orthorhombic Ca2Pd2Sn in Fdd2 was studied in r²SCAN, where its ΔHf equals -0.81 eV atom⁻¹.
rhombohedral LiSnSe2 in R-3m was studied in HSE, where its ΔHf equals -0.72 eV atom⁻¹.
tetragonal TaPd3Pt4 in I4/mmm was studied in r²SCAN, where its ΔHf equals -0.44 eV atom⁻¹.
Experiment gives YBi (Fm-3m) a formation enthalpy of -44 kcal/mol, or -0.954 eV/atom (NaCl type). Within GGA-PBEsol, rock-salt YBi in Fm-3m is found to have a ΔHf of -0.97 eV atom⁻¹.
monoclinic Hf6C5H in C2/m (without spin polarization) was studied in r²SCAN, where its ΔHf equals -1.01 eV atom⁻¹.
Within r2SCAN+rVV10, tetragonal VZn2Ga in P4/mmm (without spin polarization) is found to have a ΔHf of -0.19 eV atom⁻¹.
Experiment gives GeTe (R3m) a formation enthalpy of -49.5 kJ/mol (powder, 298 K). Within r2SCANh, cubic germanium telluride is found to have a ΔHf of 0.02 eV atom⁻¹.
Within r²SCAN, monoclinic TmAgMo2O8 in P2/c is found to have a ΔHf of -2.32 eV atom⁻¹.
In experiments on ZrN (fcc metal lattice, Fm-3m), the formation enthalpy is -365.3 kJ/mol, or -1.893 eV/atom (298 K). ZrN in P63/mmc was studied in GGA-PBEsol, where its ΔHf equals -1.94 eV atom⁻¹.
Within r²SCAN, cubic Ti3NbSi3 in Pm-3m is found to have a ΔHf of -0.14 eV atom⁻¹.
tetragonal NaBa4Al2B8O18Cl3 in P4_2nm was studied in r²SCAN, where its ΔHf equals -2.92 eV atom⁻¹.
Within r²SCAN, tetragonal Dy5Au2Sb in I4/mcm is found to have a ΔHf of -0.89 eV atom⁻¹.
trigonal LaMnSbO6 in P312 was studied in r2SCANh, where its ΔHf equals -2.41 eV atom⁻¹.
Within r2SCAN+rVV10, Ag2AlBSe4 in I-4 is found to have a ΔHf of -0.41 eV atom⁻¹.
tetragonal Ti5N4 in I4/m (without spin polarization) was studied in r²SCAN, where its ΔHf equals -1.81 eV atom⁻¹.
Within r2SCAN+rVV10, NiGeSb in Pbca is found to have a ΔHf of -0.16 eV atom⁻¹.